Task: estimate the HSE06 result for Zr₃O₄S₂ (space group P3̄m1, No. 164).
Answer: computed band gap 3.23 eV

Q: What does PBE give for TlAu₃K₂ (space group Pmma, No. 51)?
A: The computed band gap is 0.00 eV.

Task: estimate the r2SCANh result for K₃NaN₄O₁₂ (space group R3̄, No. 148).
Answer: computed band gap 3.85 eV

Task: estimate the r²SCAN result for LaLiRb₂H₆ (space group Fm3̄m, No. 225) (spin-unpolarized).
Answer: computed band gap 2.25 eV

Task: estimate the r²SCAN result for Ni₃CoHo₄ (space group Pm, No. 6) (remark: 4f levels left out).
Answer: computed band gap 0.00 eV

Q: What does HSE06 give for OsNaK₂O₆ (space group Fmm2, No. 42)?
A: The computed band gap is 2.72 eV.

Q: What does r2SCANh give for CrAs₂O₇ (space group P2₁, No. 4)?
A: The computed band gap is 1.94 eV.

Q: What does r²SCAN give for delafossite CuScO2 (space group R-3m)?
A: The computed band gap is 2.47 eV.
Measurements on it find an optical gap of 3.88 eV (3-layer polytype, powder, UV-vis absorption spectra).

Task: estimate the r²SCAN result for Os₂Eu (space group Fd3̄m, No. 227).
Answer: computed band gap 0.00 eV

Task: estimate the PBE result for ZnRuLu₂ (space group Fm3̄m, No. 225).
Answer: computed band gap 0.00 eV

Task: estimate the r2SCAN+U result for Fe₅O₈ (space group P1̄, No. 2).
Answer: computed band gap 0.20 eV

Task: estimate the r²SCAN result for Hg₃Sr (space group P6₃/mmc, No. 194).
Answer: computed band gap 0.00 eV

Task: estimate the r2SCAN+U result for CoWCl5 (space group R3m).
Answer: computed band gap 2.83 eV

Task: estimate the HSE06 result for Li₃TeS₃Cl (space group R3m, No. 160).
Answer: computed band gap 3.42 eV

Q: What does r²SCAN give for InPtYb (space group Pnma, No. 62)?
A: The computed band gap is 0.00 eV.

Q: What does r²SCAN give for double perovskite cesium sodium iron chloride (space group Fm3̄m, No. 225)?
A: The computed band gap is 1.68 eV.
Experimentally, it has a band gap of 2.48 eV (cubic ordered double perovskite, single crystal, 90 K, optical absorption).

Task: estimate the HSE06 result for vanadium(II) iodide (VI₂) (space group Pnma, No. 62).
Answer: computed band gap 3.20 eV

Q: What does HSE06 give for thallium(I) perrhenate (TlReO₄) (space group Cmcm, No. 63)?
A: The computed band gap is 4.51 eV.

Task: estimate the an optimally tuned hybrid with spin-orbit coupling result for SrTlIO₆ (space group P6̄c2, No. 188).
Answer: computed band gap 4.07 eV

Q: What does HSE06 give for caesium selenide (Cs₂Se) (space group Fdd2, No. 43)?
A: The computed band gap is 2.81 eV.

Task: estimate the HSE06 result for Cs2Pb2S3 (space group C2).
Answer: computed band gap 2.17 eV

Task: estimate the r²SCAN result for Mn₂NaO₄ (space group R3̄m, No. 166).
Answer: computed band gap 0.00 eV

Task: estimate the HSE06 result for RbBr3 (space group P4/mmm).
Answer: computed band gap 2.29 eV

Task: estimate the r2SCAN+rVV10 result for FeTa2Se6 (space group Cmcm).
Answer: computed band gap 1.07 eV